With r²SCAN, we obtain for La3YZr4O14 (#166) a modulus of rigidity (G) of 90.7 GPa, a modulus of elasticity in tension of 231 GPa, a Poisson's coefficient ν of 0.27, a density of 5.87 g/cm³, a bulk modulus (K) of 171 GPa and a universal anisotropy of 0.01. With r²SCAN, we obtain for Na4ThW4O16 (#88) a modulus of rigidity (G) of 18.9 GPa, a modulus of elasticity in tension of 49.9 GPa, a Poisson's coefficient ν of 0.32, a density of 5.62 g/cm³, a bulk modulus (K) of 45.6 GPa and a universal anisotropy of 0.21. With r²SCAN, we obtain for VCrGaN (P-3m1) a modulus of rigidity (G) of 106 GPa, a modulus of elasticity in tension of 258 GPa, a Poisson's coefficient ν of 0.21, a density of 6.60 g/cm³, a bulk modulus (K) of 148 GPa and a universal anisotropy of 0.08. With r²SCAN, we obtain for MnFeSn4 (#140) a modulus of rigidity (G) of 46.6 GPa, a modulus of elasticity in tension of 114 GPa, a Poisson's coefficient ν of 0.22, a density of 7.88 g/cm³, a bulk modulus (K) of 68.4 GPa and a universal anisotropy of 0.46. With r²SCAN, we obtain for MnPd14Cu (#123) a modulus of rigidity (G) of 57.8 GPa, a modulus of elasticity in tension of 156 GPa, a Poisson's coefficient ν of 0.35, a density of 11.3 g/cm³, a bulk modulus (K) of 177 GPa and a universal anisotropy of 1.4. With r²SCAN, we obtain for Ti4Mo3Cu (#47) a modulus of rigidity (G) of 47.6 GPa, a modulus of elasticity in tension of 130 GPa, a Poisson's coefficient ν of 0.37, a density of 7.34 g/cm³, a bulk modulus (K) of 168 GPa and a universal anisotropy of 0.34. Calculations on TbSF (#129) with r²SCAN yield a modulus of rigidity (G) of 62.8 GPa, a modulus of elasticity in tension of 160 GPa, a Poisson's coefficient ν of 0.27, a density of 7.12 g/cm³, a bulk modulus (K) of 117 GPa and a universal anisotropy of 0.12. Measurements on it find a density of 7.04 g/cm³ (tetragonal PbFCl type, X-ray density). Calculations on alpha-GdC2 with r²SCAN yield a modulus of rigidity (G) of 45.4 GPa, a modulus of elasticity in tension of 120 GPa, a Poisson's coefficient ν of 0.32, a density of 6.93 g/cm³, a bulk modulus (K) of 109 GPa and a universal anisotropy of 8.5. When GdC2 (I4/mmm) is measured, the density is 6.939 g/cm³ (X-ray). With r²SCAN, we obtain for Ca2MgSi2O7 (P21/c) a modulus of rigidity (G) of 44.3 GPa, a modulus of elasticity in tension of 109 GPa, a Poisson's coefficient ν of 0.23, a density of 3.07 g/cm³, a bulk modulus (K) of 59.0 GPa and a universal anisotropy of 0.74. Measurements on Ca2MgSi2O7 (P-421m) find a bulk modulus of 99 GPa (powder, synchrotron X-ray diffraction below about 1.7 GPa). Measurements on Ca2MgSi2O7 (akermanite, P-421m) find a density of 2.944 g/cm³ (X-ray). With r²SCAN, we obtain for HfMoSn4 (#140) a modulus of rigidity (G) of 64.6 GPa, a modulus of elasticity in tension of 161 GPa, a Poisson's coefficient ν of 0.25, a density of 9.15 g/cm³, a bulk modulus (K) of 105 GPa and a universal anisotropy of 0.04. Calculations on KCeSiS4 (#4) with r2SCAN+rVV10 yield a modulus of rigidity (G) of 15.5 GPa, a modulus of elasticity in tension of 38.7 GPa, a Poisson's coefficient ν of 0.25, a density of 3.16 g/cm³, a bulk modulus (K) of 25.1 GPa and a universal anisotropy of 0.65. When it is measured, the density is 3.176 g/cm³ (monoclinic, single crystal, from X-ray cell). With r²SCAN, we obtain for Cs2AuIF8 (#71) a modulus of rigidity (G) of 8.8 GPa, a modulus of elasticity in tension of 23.2 GPa, a Poisson's coefficient ν of 0.32, a density of 5.23 g/cm³, a bulk modulus (K) of 20.2 GPa and a universal anisotropy of 0.85. Calculations on GdCl3·6H2O (#13) with r2SCAN+rVV10 yield a modulus of rigidity (G) of 11.0 GPa, a modulus of elasticity in tension of 29.0 GPa, a Poisson's coefficient ν of 0.32, a density of 2.58 g/cm³, a bulk modulus (K) of 26.5 GPa and a universal anisotropy of 0.58. Experiment gives GdCl3·6H2O (P2/c) a density of 2.424 g/cm³ (273 K). With r²SCAN, we obtain for Sc6Au5Ga (#65) a modulus of rigidity (G) of 37.9 GPa, a modulus of elasticity in tension of 102 GPa, a Poisson's coefficient ν of 0.34, a density of 9.48 g/cm³, a bulk modulus (K) of 109 GPa and a universal anisotropy of 0.55. Calculations on RhAl4Ge (#141) with r²SCAN yield a modulus of rigidity (G) of 54.2 GPa, a modulus of elasticity in tension of 139 GPa, a Poisson's coefficient ν of 0.28, a density of 4.49 g/cm³, a bulk modulus (K) of 105 GPa and a universal anisotropy of 0.39. Calculations on GdNi3Al9 (R32) with r²SCAN yield a modulus of rigidity (G) of 85.5 GPa, a modulus of elasticity in tension of 205 GPa, a Poisson's coefficient ν of 0.20, a density of 4.61 g/cm³, a bulk modulus (K) of 113 GPa and a universal anisotropy of 0.02.